Calculated properties

compound  space group  system  measured  method  remark  result
rhombohedral KNbO3  R3m  -  highest zone-centre phonon 600 cm⁻¹ (A1(TO) frequency)  PBEsol  without LO-TO splitting  ω_max(Γ) 574 1/cm
cubic BaF2  Fm-3m  -  band gap 10.59 eV (fluorite, low temperature)  LDA  -  calculated band gap 6.5 eV
BGa5N6  P3m1  -  -  GFN1-xTB (tight binding)  -  stiffness matrix element C11 -21.24 GPa; stiffness matrix element C12 288.4 GPa; stiffness matrix element C13 70.85 GPa; stiffness matrix element C33 251.9 GPa; stiffness matrix element C44 51.87 GPa
Al2CaZn2  I4/mmm  -  a = 4.127, c = 11.671 Å  r2SCAN  -  ρ_calc 3.932 g/cm^3; mean nearest-neighbor separation 2.651 angstrom; lattice parameter a 4.109 angstrom; lattice parameter c 11.25 angstrom; mean bond length between the Ca site and its 16 nearest neighbours 3.318 angstrom
chalcopyrite CuAlS2  I-42d  +3% biaxial strain in the (110) plane, other dimensions held  unstrained CuAlS2 (I-42d): band gap 3.5 eV (optical absorption and thermoreflectance)  LDA  doubtful: the result may owe much to the strain of another method's geometry  calculated band gap 1.3 eV
HfNbMo2  Fm-3m  -  -  PBEsol  -  DOS within ~0.2 eV of E_F 1.100 states/eV per atom; mean magnitude of the group velocity on the Fermi surface 5.470 10⁵ m/s; Hill shear modulus 49.94 GPa; E_Hill 138.3 GPa; stiffness matrix element C11 301.4 GPa; stiffness matrix element C12 150.3 GPa
CN2Nb2Ti  Cm  -  -  SevenNet-l3i5 (machine-learned potential)  -  frequency of the lowest Γ-point optical mode (negative values denote imaginary frequencies) 166.1 1/cm
PtSn4  Ccce  -  -  N12  -  DOS within ~0.4 eV of E_F 0.347 states/eV per atom
Br4K2NaRb  P2/m  biaxial ε_∥ = +1.5%, (001) plane  -  r2SCAN+D3(BJ)-ATM  without LO-TO splitting  ω_max(Γ) 151 1/cm
Pd2PtSn4  C2/m  -  -  AM05  -  calculated band gap 0.0 eV
MoSi2-type AlAu2  -  -  -  r2SCAN  -  frequency of the lowest Γ-point optical mode (negative values denote imaginary frequencies) 86.76 1/cm
Hf3Ru4Sb4Zr  P-43m  -  -  r2SCAN  -  heat of formation -0.6 eV/atom
Co4GaTi  F-43m  -  -  LDA  doubtful  V/N 11 A^3/atom
InTa3  P4/mmm  under uniaxial strain of +1.6% in the [001] direction  -  HSE12s  -  calculated band gap 0.0 eV
Ba2CuO2Se  P4/mmm  -  -  LDA  doubtful  DOS within ~0.4 eV of E_F 0.418 states/eV per atom
BaBr6LaNa  P3  -  -  DD-RSH-CAM  -  calculated minimum direct band gap 6.471 eV
AlRh2Zn  Fm-3m  -  -  PBEsol  without LO-TO splitting  ω_max(Γ) 305 1/cm
BaCdGa3  F222  -  -  r2SCAN  -  calculated band gap 0.0 eV
Mo4NbPt2Rh  P-4m2  -  -  HSE06  without LO-TO splitting  ω_max(Γ) 273 1/cm
Ag2Pb2S3  C2/m  -  -  LC-ωPBE  -  K_0 36 GPa
Al2Ni3Si  P4/mmm  -  -  SevenNet-0 (machine-learned potential)  without LO-TO splitting  ω_max(Γ) 313 1/cm
AuCFeMn  P2/m  -  -  PBEsol+SOC  -  magnetic moment 1.1 μ_B/atom
Al2S2Se  Imm2  -  -  rSCAN  -  hole effective mass (harmonic mean over directions) 0.816 m₀
InPS3  Immm  -  -  HSE06  -  calculated minimum direct band gap 2.712 eV